Simulation summary

Si3N4 (P63/m), at 15 GPa, started as P63/m by HSE06@PBE → calculated band gap 6.0 eV; vs experiment: Si3N4 (amorphous) at ambient pressure: band gap = 5.0 eV (stoichiometric)
KNaTa2O6 (P4/mmm), +2.4% biaxial strain in the (110) plane by PBE0@PBE → calculated smallest direct gap 4.697 eV
PbF2 (P41212) by LDA → calculated band gap 4.1 eV; vs experiment: PbF2 (phase not stated): band gap = 5.8 eV (300 K)
Ni3Cu3Sn2 (Pmm2) by RPBE → density of states within about 0.2 eV of the Fermi level 0.558 states/eV per atom
rock-salt GeSe (Fm-3m), at 2 GPa by r²SCAN → volume 21 Å³/atom; vs experiment: GeSe (Pnma) at ambient pressure: volume = 22.91 Å³/atom (diffraction)
Sb2AlP3 (Cm) by PBEsol → mean distance from the Sb site to its 4 nearest neighbours 2.698 Å
stannite Cu2ZnGeSe4 (I-42m), on the lattice of Cu2ZnSnSe4 by r²SCAN → mean distance to the nearest neighbour 2.456 Å, mean distance from the Ge site to its 4 nearest neighbours 2.453 Å
Mg2STe (Cm) by r²SCAN → mean distance from the Mg site to its 4 nearest neighbours 2.628 Å
ZrNBr, two-dimensional structure by LDA → calculated band gap 1.6 eV
MoW3S8 (Imm2) by GFN1-xTB (tight binding) → volume 17 Å³/atom
W4Se7Te (P3m1), +1% biaxial strain in the (0001) plane by PBE → calculated band gap 0.7 eV
LiCa2Tl (Fm-3m) by PBEsol → bulk modulus 30 GPa
Sc3InN4 (C2/m) by PBE → volume 12 Å³/atom
ZnAl2SiO6 (P4/mmm) by PBE (remark: doubtful: it includes the strain energy of another functional's geometry) → formation energy -1.2 eV/atom
L12 Ni3Ge by LDA → elastic constant C44 125.7 GPa, Poisson's ratio (Hill average) 0.312, longitudinal speed of sound in a polycrystal 6.280 km/s, transverse speed of sound in a polycrystal 3.281 km/s, elastic Debye temperature 497.6 K; vs experiment: C44 = 103 GPa (single crystal)
ScCoH2 (Pmmm) by LDA → density of states within about 0.2 eV of the Fermi level 0.635 states/eV per atom, mean Fermi velocity 2.932 10⁵ m/s, largest spin moment on one atom 0.000 μB
MgTaNbO6 (P-421m), -2.4% uniaxial strain along [001], other dimensions held by r²SCAN (remark: without LO-TO splitting) → highest zone-center phonon frequency 900 cm-1
CsBa2AsBr2 (P-6m2), -1.5% biaxial strain in the (0001) plane by PBE → lattice constant a 4.648 Å, lattice constant c 13.22 Å, density 4.313 g/cm³, mean distance to the nearest neighbour 3.419 Å, shortest distance from As to its first shell of neighbours 3.254 Å, longest distance from As to its first shell of neighbours 3.254 Å
MoSSe, sheet, +2.4% biaxial strain in its plane by PBEsol → mean distance to the nearest neighbour 2.447 Å, height between the outermost atoms 3.377 Å, shortest distance from Mo to its first shell of neighbours 2.402 Å, longest distance from Mo to its first shell of neighbours 2.536 Å
Al2NP (P-6m2) by PBE+D3(BJ) → lattice constant a 3.652 Å, lattice constant c 5.537 Å, density 2.568 g/cm³, mean distance to the nearest neighbour 2.109 Å
1T-SnSe2 by PBE+D3(BJ) → formation energy -0.4 eV/atom; vs experiment: formation enthalpy = -124.7 kJ/mol, or -0.4308 eV/atom (298 K)
HfGeSi2O8 (I-4m2), -1% biaxial strain in the (001) plane by LAK → calculated band gap 2.6 eV
In3GaAl2N6 (Cm), -1% uniaxial strain along [100] by HSE06@PBE → calculated smallest direct gap 1.823 eV
LiNbO3 (C2/m), +1.6% uniaxial strain along [100] by PBEsol (remark: doubtful) → mean electron effective mass 2.42 m_e